formula; symmetry; case; experiment; functional; remark; result
GaBAs2; R3m; -1.5% uniaxial strain along [0001]; -; HSE06; -; theoretical band-gap energy 1.0 eV
TaWC; R3m; -; -; PBEsol; without LO-TO splitting; highest Γ-point phonon frequency 694 cm^-1
TaSiN2; P3m1; -; -; MACE-MPA-0 (machine-learned potential); -; K_0 219 GPa
AlSc2N3; I4/mmm; +1.5% uniaxial strain along [001]; -; revPBE; -; "hole effective mass (harmonic mean over directions) 0.339 m₀; energy relative to the unstrained structure 1.934 meV/atom; uniaxial stress (+ tensile, − compressive) 3.846 GPa"
gamma-MoC; P-6m2; at 10 GPa; -; PBE; -; "D(E) averaged from about 0.2 eV below to about 0.2 eV above E_F 0.205 states/eV per atom; Fermi-surface average of v_F 5.746 10⁵ m/s"
zinc-blende SiC; -; at 5 GPa; SiC (3C, F-43m) at ambient pressure: hole mass 0.45 m_e; GFN1-xTB (tight binding); -; hole effective mass (harmonic mean over directions) 0.728 m₀
chalcopyrite NaPN2; I-42d; +4.5% biaxial strain in the (001) plane; unstrained NaPN2 (I-42d): volume 10.78 Å³/atom (diffraction); PBEsol; -; average volume per atom 11 Å3/atom
body-centered cubic Rb; -; -; C11 2.96 GPa (bcc), C12 2.5 GPa (cubic, single crystal, 170 K), C44 1.71 GPa (cubic, single crystal, 170 K); PET-OMAD-S (machine-learned potential); -; "c11 4.36 GPa; c12 4.27 GPa; c44 1.75 GPa"
NaCl-type NaI; -; -; volume 33.90 Å³/atom (diffraction); PBE; -; average volume per atom 35 Å3/atom
AlBN2; Pm; +3.6% shear strain between [010] and [100]; -; LDA; -; "energy relative to the unstrained structure 1.230 meV/atom; shear stress τ 1.191 GPa"
AlGaNP; Pmm2; -; -; optB88-vdW; -; average volume per atom 15 Å3/atom
Al5CuMoW; P4/mmm; -; -; EAM (force field); -; K_0 97 GPa